Calculated properties

r2SCAN0 gives monoclinic ZrO2 [P21/c] a calculated least direct gap of 6.47 eV. In the lab, it shows a smallest direct gap of 5.3 eV (monoclinic, electron energy loss spectroscopy).